Task: estimate the r2SCAN result for ThPd3Au4 in P4mm.
Answer: bulk modulus 143 GPa

Task: estimate the r2SCAN result for ZrNi2Zn3 in Imm2.
Answer: bulk modulus 147 GPa

Q: What does LDA give for Sr10Mg21Ge15 in I4/m?
A: The bulk modulus is 48 GPa.

Q: What does r2SCAN give for W$_2$AlB$_2$ in Pmmn?
A: The bulk modulus is 280 GPa.

Task: estimate the r2SCAN+U result for CuMg4O5 in P1.
Answer: bulk modulus 167 GPa

Q: What does r2SCAN+U+rVV10 give for LiNi$_2$AlO$_6$ in C2/m?
A: The bulk modulus is 90 GPa.

Task: estimate the r2SCAN+rVV10 result for GaAlS$_3$ in P$\bar{3}$m1.
Answer: bulk modulus 42 GPa

Q: What does r2SCAN give for Bi$_2$CdO$_6$ in P$\bar{3}$1m?
A: The bulk modulus is 108 GPa.

Task: estimate the r2SCAN result for Dy$_4$InGa$_3$O$_{12}$ in Ia$\bar{3}$.
Answer: bulk modulus 162 GPa

Task: estimate the r2SCAN+U+rVV10 result for Cu14MgO16 in P-1.
Answer: bulk modulus 121 GPa

Task: estimate the r2SCAN+rVV10 result for AuRhS$_2$ in R$\bar{3}$m.
Answer: bulk modulus 121 GPa

Q: What does r2SCAN give for CsLiB$_2$C$_{14}$ in Pmmm?
A: The bulk modulus is 114 GPa.

Q: What does r2SCAN+rVV10 give for SrPbS2 in R-3m?
A: The bulk modulus is 58 GPa.

Task: estimate the r2SCAN result for Rb3MnRh2Sn4O14 in P-1.
Answer: bulk modulus 67 GPa

Q: What does r2SCAN+rVV10 give for rhombohedral indium monoselenide?
A: The bulk modulus is 28 GPa.
Measurements on it find a bulk modulus of 24 GPa (3-layer polytype, single crystal, single-crystal X-ray diffraction under pressure).

Task: estimate the r2SCAN result for LiHoS$_2$ in R$\bar{3}$m.
Answer: bulk modulus 53 GPa